First-principles data

GFN1-xTB (tight binding) gives ordered AlP₀.₈As₀.₂ in I4̄ (remark: without LO-TO splitting) a highest Γ-point phonon frequency of 398 1/cm.
LDA predicts that yuanjiangite (AuSn) (remark: without LO-TO splitting) has a highest Γ-point phonon frequency of 169 1/cm.
r2SCAN predicts that Y₂C₃N₆ in C2/m (biaxially strained by -4.5% in the (001) plane, cell otherwise fixed) (remark: without LO-TO splitting) has a highest Γ-point phonon frequency of 2164 1/cm.
HISS predicts that Al3N2As in I-4m2 (on the lattice of Al3N2P) (remark: without LO-TO splitting) has a highest Γ-point phonon frequency of 711 1/cm.
rVV10 gives ordered Ga₀.₈₇₅Al₀.₁₂₅S in P3m1 (remark: without LO-TO splitting) a highest Γ-point phonon frequency of 436 1/cm.
PBEsol predicts that rhombohedral Sb (sheared by +1.12% between the [11̄00] and [0001] axes) (remark: without LO-TO splitting) has a highest Γ-point phonon frequency of 140 1/cm. As measured, unstrained Sb (rhombohedral beta-antimony, R-3m) has a highest zone-centre phonon of 150.1 cm⁻¹ (Raman microscopy).
PET-OMAD-S (machine-learned potential) gives TaPt in Pmma (remark: without LO-TO splitting) a highest Γ-point phonon frequency of 179 1/cm.
LDA predicts that chalcopyrite MgSiAs₂ (biaxially strained by +3% in the (001) plane, cell otherwise fixed) (remark: without LO-TO splitting) has a highest Γ-point phonon frequency of 370 1/cm.